[r2SCAN+rVV10] PtK2RbGe4 (Pmmn, no. 59), wavelength: 633, thickness: 10: a* = 1, CIE 1976 colour parameter b* = 0.00, metric chroma (C*) = 1, solar absorptivity of a planar surface = 62 %, light transmittance τ_v of a layer of thickness 10 nm under daylight illumination = 56 %, bandwidth of hyperbolic dispersion = 0.70 eV
[r2SCAN+rVV10] rhombohedral bismuth selenide: heat of formation = -0.44 eV/atom [lab value: formation enthalpy -0.289 eV per atom (at 298 K, by electromotive force measurements)]
[G0W0@r2SCAN] KSbP2S6 (P21, no. 4), start: r²SCAN: minimum direct G0W0 band gap (r2SCAN starting point) = 3.67 eV, G₀W₀/r²SCAN gap difference E_g(direct) − E_g(fundamental) = 0.09 eV [lab value: optical gap 2.9 eV (give or take 0.1, at room temperature, by diffuse reflectance, on a powder)]
[r2SCAN+rVV10] beta-selenium dioxide: wavenumber of the softest optical phonon = 47 cm^-1, highest zone-centre vibrational frequency including the LO shift = 956 cm^-1, total hyperbolic bandwidth = 445 cm^-1, lowest polar phonon frequency = 150 cm^-1
[r2SCAN+rVV10] Nd3LiSiSe4S3 (P63, no. 173) (remark: 4f moments left out): total magnetic moment per atom = 0.00 μ_B/atom
[the Bethe-Salpeter equation (on r2SCAN's bands)] LuSbO3 (R3m), gap: G0W0: lowest singlet exciton binding energy from the Bethe–Salpeter equation = 0.615 eV, energy of the first bright exciton relative to the lowest singlet exciton = 0.000 meV, total oscillator strength of the lowest bright exciton = 3.73 per nm³, f_osc (first bright exciton, optimal polarization) = 5.6 per nm³, energy of the lowest singlet exciton relative to the lowest triplet = 548.0 meV
[r2SCAN+rVV10] Ca2ScSbO6 (Fm-3m): total magnetic moment per atom = 0.00 μ_B/atom
[DFT-r2SCAN] RhThGe3 (I4mm, no. 107): total magnetic moment per atom = 0.00 μ_B/atom
[r2SCAN+D4] MoWSe4 (P-6m2, no. 187): V/N = 22.7 A^3/atom
[DFT-r2SCAN] La4BiO9S3H (Pc, no. 7): density = 5.61 g cm⁻³, energy relative to competing phases = 37 meV atom⁻¹, energy of cohesion = 5.65 eV/atom
[r2SCAN+rVV10, harmonic] LiSr2CuH6 (Pm-3m): lowest zone-centre optical mode frequency calculated with r2SCAN (negative if imaginary) = 15 cm^-1, highest Γ-point phonon frequency without LO-TO splitting (r2SCAN) = 1267 cm^-1, r2SCAN frequency of the softest cell-doubling mode (imaginary shown as negative) = -38 cm^-1, wavenumber of the largest imaginary mode at the r²SCAN level (written as negative, 0 if absent) = -38 cm^-1, highest r2SCAN phonon frequency = 1267 cm^-1
[DFT-r2SCAN] Al3Ca2Li (R-3m, no. 166): calculated band-gap energy = 0.00 eV
[r2SCAN+rVV10] PdRb3F5 (Pnma, no. 62): density = 4.13 g cm⁻³, energy relative to competing phases = 11 meV atom⁻¹, energy of cohesion = 3.76 eV/atom
[r2SCAN, of the electrons alone, at long wavelengths] trigonal lithium hexafluorozirconate: refraction index = 1.506, optical birefringence = 0.009
[DFT-PBEsol] Be2RhNi (Fm-3m, no. 225): density = 7.83 g cm⁻³, density of states at the Fermi level = 0.28 per eV per atom
[DFT-HSE06] KSbSe2 (R-3m, no. 166): calculated smallest direct band-gap energy E_g,dir = 1.68 eV